In experiments on ScVO4 (I41/amd), the optical gap is 3.49 eV (77 K, lowest band of the luminescence excitation spectrum). HSE06 hybrid DFT gives zircon-type scandium orthovanadate [I41/amd] a calculated direct gap Eg^dir of 4.16 eV.